Relaxed structures from a DFT study of Sb on Zr's site in ZrO2 (P21/c)

They can include metastable forms, forms that only their symmetry keeps from distorting, and reference structures, such as a clean host or a free molecule. Many lattices were held, and may come from another functional.

A supercell with the defect (48 O, 1 Sb and 23 Zr atoms, charge +1), relaxed in HSE06:
72
Lattice="6.0068 -5.2037 -5.2576 6.0068 5.2037 -5.2576 9.4308 0 5.2269" pbc="T T T"
Sb 12.98 0.129 -8.829
O 11.452 1.244 -8.129
O 11.897 -1.3 -7.756
O 13.687 0.843 -7.095
O 8.567 0.916 -7.09
Zr 10.213 -0.264 -6.752
Zr 15.463 -0.234 -6.748
Zr 7.37 2.388 -6.368
O 14.213 -1.709 -6.051
O 9.013 -1.737 -5.994
O 9.047 3.511 -6.03
O 10.92 1.265 -5.437
O 16.064 1.26 -5.38
O 16.566 -1.267 -5.154
O 11.349 -1.293 -5.136
O 6.227 -1.207 -5.15
O 6.263 4.151 -5.023
O 8.12 1.698 -4.471
O 13.25 1.698 -4.493
O 7.975 -3.618 -4.444
Zr 14.974 -2.385 -4.182
Zr 9.834 2.79 -4.181
Zr 14.95 2.825 -4.151
Zr 9.782 -2.417 -4.139
Zr 12.066 0.2 -3.758
Zr 6.907 0.229 -3.73
Zr 17.214 0.223 -3.748
O 8.589 -0.934 -3.415
O 13.768 -0.905 -3.433
O 18.909 -0.933 -3.387
O 8.612 4.287 -3.4
O 10.449 -3.889 -2.754
O 10.502 1.313 -2.79
O 15.659 1.33 -2.77
O 5.35 1.358 -2.738
O 5.787 -1.367 -2.52
O 10.936 -1.354 -2.532
O 16.094 -1.34 -2.54
O 10.939 3.852 -2.53
O 12.776 -4.307 -1.871
O 12.841 0.915 -1.884
O 2.529 0.907 -1.849
O 7.679 0.882 -1.839
Zr 14.537 -0.201 -1.555
Zr 4.225 -0.218 -1.54
Zr 9.392 -0.223 -1.542
Zr 16.721 -2.843 -1.161
Zr 6.493 -2.795 -1.108
Zr 11.618 -2.807 -1.11
Zr 6.502 2.362 -1.078
Zr 11.657 2.374 -1.13
O 8.195 -1.724 -0.804
O 13.289 -1.647 -0.806
O 13.39 3.507 -0.796
O 15.075 -3.784 -0.312
O 10.09 1.27 -0.17
O 4.902 1.254 -0.112
O 15.22 1.343 -0.15
O 5.386 -1.284 0.103
O 10.503 -1.272 0.115
O 12.398 -3.507 0.765
O 7.252 1.698 0.779
O 12.417 1.701 0.753
Zr 14.115 -2.384 1.024
Zr 14.094 2.826 1.075
Zr 6.037 0.214 1.506
Zr 11.211 0.209 1.492
O 7.745 -0.891 1.816
O 12.899 -0.906 1.817
O 9.64 1.322 2.431
O 10.075 -1.334 2.766
Zr 8.507 -0.153 3.7
